Simulation summary

We ran DD-RSH-CAM on α-N (space group Pa-3) (at 2 GPa) and found that its calculated lowest direct band-gap energy E_dir is 14.40 eV. In experiments on N2 (Pa-3), the optical gap is 8.5 eV (film, 6 K, VUV absorption). When HfSe2 (space group Pbca) is calculated with DD-r2SCANH, the calculated lowest direct band-gap energy E_dir is 1.616 eV. Experiment gives HfSe2 (1T, P-3m1) a smallest direct gap of 2.02 eV (reflectivity). When In2Al2N3As (space group Cmm2) (P = 1.5 GPa) is calculated with HSE12, the calculated lowest direct band-gap energy E_dir is 0.251 eV. We ran HSE03+SOC on Na2HgBr2I2 (space group P1) and found that its calculated lowest direct band-gap energy E_dir is 3.033 eV and its directional harmonic mean hole mass ⟨1/m_h*⟩⁻¹ is 1.231 m_0. When SrSn4Se5 (space group Immm) (-3% [010] uniaxial strain, lateral dimensions fixed) is calculated with HISS, the calculated lowest direct band-gap energy E_dir is 0.450 eV, the ΔE vs. the undeformed cell is 11.78 meV per atom and the stress along the uniaxial loading direction (positive for tension) is -4.786 GPa. We ran AM05 on Sr2AlNbO6 (space group I4/m) (ε_[110] = -2.4%, uniaxial) and found that its calculated lowest direct band-gap energy E_dir is 3.084 eV. We ran hybrid DFT (HSE06) on Zr2TiGeO8 (space group C222) and found that its calculated lowest direct band-gap energy E_dir is 4.593 eV. When AlInGa2S4Se2 (space group P1) (+2.4% [010] uniaxial strain, lateral dimensions fixed) is calculated with DD-RSH-CAM, the calculated lowest direct band-gap energy E_dir is 2.244 eV. When Be2ZnHgS4 (space group P-42m) (biaxially strained by -1% in the (001) plane) is calculated with DFT-PBEsol, the calculated lowest direct band-gap energy E_dir is 1.853 eV. When GaAl2Sb3 (space group I-4m2) (P = 1 GPa) is calculated with GW (G0W0 from r2SCAN), the calculated lowest direct band-gap energy E_dir is 1.554 eV. We ran hybrid DFT (HSE06) on CsCaSb (space group P4/nmm) and found that its calculated lowest direct band-gap energy E_dir is 2.389 eV and its directional harmonic mean hole mass ⟨1/m_h*⟩⁻¹ is 2.083 m_0. When InTaO4 (space group C2/m) (ε_[010] = +0.75%, uniaxial) is calculated with hybrid DFT (HSE06), the calculated lowest direct band-gap energy E_dir is 5.733 eV, the ΔE vs. the undeformed cell is 0.586 meV per atom and the stress along the uniaxial loading direction (positive for tension) is 1.754 GPa. We ran hybrid DFT (HSE06) on MgBiO3 (space group R-3) (biaxially strained by +2% in the (10-10) plane) and found that its calculated lowest direct band-gap energy E_dir is 2.135 eV, its ΔE vs. the undeformed cell is 8.410 meV per atom and its direction-averaged in-plane stress σ_ip (positive for tension) is 4.973 GPa. When PdAg2Br6 (space group P-31m) is calculated with r2SCAN+rVV10 (remark: doubtful: the gap is so narrow that the bands may be crossed or inverted), the calculated lowest direct band-gap energy E_dir is 0.484 eV. When Zn2Cd2SeS3 (space group P1) is calculated with hybrid DFT (HSE06), the calculated lowest direct band-gap energy E_dir is 2.131 eV. When KZrSbO5 (space group C2/c) (same cell size and shape as KZrPO5) is calculated with hybrid DFT (HSE06), the calculated lowest direct band-gap energy E_dir is 3.837 eV.